Computed values

At the RPBE level, trigonal TiTa2Hf2Se10 (P3m1, trigonal) shows a density of states within about 0.4 eV of the Fermi energy of 0.341 states/eV per atom. Measurements on LiBO2 (P21/c) find a volume of 9.26 Å³/atom (diffraction). According to LDA, LiBO2 (P3m1) has a volume of 7.1 A^3/atom. According to r2SCAN+D3(BJ), a two-dimensional structure of As2Te3 (+0.8% biaxial strain in its plane) has a conduction band minimum below the vacuum level of 4.18 eV. According to HSE06@PBE, a two-dimensional structure of As4P3Br3 (-2.4% uniaxial strain along a shortest lattice vector) has a calculated band gap Eg of 1.67 eV. According to PBE+D3(BJ), TiSn2Se6 (P-3m1) has a volume of 23.9 A^3/atom. As measured, ZrTiO4 (alloy, Pbcn) has a band gap of 3.65 eV (diffuse reflectance at room temperature). At the r²SCAN level, ZrTiO4 (I-4m2) shows a calculated Eg (direct) of 2.893 eV. At the PBE level, rhombohedral AlBiO3 (R3m, rhombohedral) (-1% biaxial strain in the (0001) plane) shows an electron effective mass m* of 0.31 m0. According to LDA, Mo (Im-3m) (at 2 GPa) has a density of states within about 0.2 eV of the Fermi energy of 0.620 states/eV per atom and a mean Fermi velocity ⟨vF⟩ of 8.103 10⁵ m/s. According to r²SCAN, tetragonal SnSi3 (P-4m2, tetragonal) (+3% biaxial strain in the (001) plane, other dimensions held) has a calculated Eg (direct) of 0.678 eV. According to PBEsol, Ba2ZrSnO6 (P4/mmm) (on the lattice of Ba2TiSnO6) has an average distance from each atom to its closest neighbor of 2.190 Å and a Zr-site bond length averaged over the 6 nearest neighbours of 2.037 Å. According to PBE+D3, CuSn2ZnO4 (I4mm) has a density of states within about 0.2 eV of the Fermi energy of 0.211 states/eV per atom. At the PBE level, trigonal NdYO3 (P3m1, trigonal) shows a ΔHf of -3.42 eV/atom. At the PBEsol level, a two-dimensional structure of Sb4Ga2Se6Te3 (+4% biaxial strain in its plane) (remark: doubtful) shows a VBM depth below vacuum of 5.05 eV. At the PET-OMat-S (machine-learned potential) level, hexagonal AlInHf4C2 (P-6m2, hexagonal) shows a ΔHf of -0.74 eV/atom. At the SevenNet-0 (machine-learned potential) level, monoclinic Ti3Ta4C7 (Cm, monoclinic) (-1% biaxial strain in the (001) plane) shows a volume of 10.7 A^3/atom. At the r2SCAN+rVV10 level, monoclinic PtSn2S3Se3 (Cm, monoclinic) (+1.6% biaxial strain in the (001) plane) shows a maximum first-shell bond length around selenium of 2.705 Å and a lattice strain perpendicular to the (001) planes of -2.068 %. At the r2SCANh level, triclinic HFeO2 (P-1, triclinic) (at 2 GPa) shows a net magnetization of 0.00 μB/atom. In experiments on CaSi (Cmcm), the highest zone-centre phonon is 355.9 cm⁻¹ (film, micro-Raman at room temperature). According to PBEsol, CrB-type CaSi (Cmcm, orthorhombic) (at 4 GPa) (remark: without LO-TO splitting) has a highest-frequency Γ mode without LO–TO splitting of 412 1/cm. According to LDA, MoTi3NbN5 (I4mm) (remark: doubtful: it includes the strain energy of another functional's geometry) has a ΔHf of -1.69 eV/atom. At the PBE level, orthorhombic Si5C3Ge2 (Imm2, orthorhombic) shows a ΔHf of 0.54 eV/atom. Measurements on unstrained CaSO4 (Cmcm) find a volume of 12.73 Å³/atom (diffraction). According to PBE, cubic CaSO4 (F-43m, cubic) (-0.5% uniaxial strain along [001]) has a volume of 26.4 A^3/atom. At the PET-MAD-S 1.6 (machine-learned potential) level, trigonal Zn2HgS3 (P3m1, trigonal) shows a volume of 21.6 A^3/atom. Experimentally, InP (F-43m) has a highest zone-centre phonon of 306.9 cm⁻¹ (zinc blende (B3), confocal micro-Raman). According to LDA, zinc-blende InP (F-43m) (remark: without LO-TO splitting) has a highest-frequency Γ mode without LO–TO splitting of 304 1/cm. According to r²SCAN, orthorhombic ZrCu (Cmcm, orthorhombic) has a ΔHf of -0.14 eV/atom. Measurements on unstrained Se (P3121) find a volume of 27.26 Å³/atom (diffraction). According to r2SCAN+D4, trigonal Se (P3221) (+0.8% biaxial strain in the (10-10) plane) has a volume of 27.4 A^3/atom. According to PET-MAD-S 1.6 (machine-learned potential), trigonal Ga2PAs (P3m1, trigonal) (+4.5% biaxial strain in the (0001) plane) has a ΔE vs. the undeformed cell of 40.78 meV/atom and a mean in-plane normal stress in the tension-positive convention of 6.308 GPa. At the PBEsol level, cubic HgY (Pm-3m, cubic) (-2% biaxial strain in the (001) plane) shows a calculated band gap Eg of 0.00 eV. In experiments on CdSe (F-43m), the Young's modulus is 53 GPa (film, on GaSb (211)B substrate, nanoindentation). In experiments on CdSe (P63mc), the shear modulus is 15.3 GPa. At the vdW-DF-cx level, zinc-blende CdSe (F-43m, cubic) shows a modulus of rigidity (Hill average) of 13.94 GPa, a VRH Young's modulus of 38.77 GPa and a stiffness matrix element C44 of 21.82 GPa. According to PET-MAD-S 1.6 (machine-learned potential), tetragonal WTiO5 (I4mm, tetragonal) (remark: without LO-TO splitting) has a highest-frequency Γ mode without LO–TO splitting of 1023 1/cm. At the PBE level, rhombohedral ZrHf6C7 (R-3m, rhombohedral) shows a calculated band gap Eg of 0.00 eV. At the HSE06@PBE level, InGaAlN3 (P3m1) (+0.75% biaxial strain in the (0001) plane) shows a calculated Eg (direct) of 1.606 eV. Measurements on GeTe (Fm-3m) find a volume of 27.27 Å³/atom (diffraction). At the PBE level, GeTe (Pnma) shows a volume of 27.7 A^3/atom.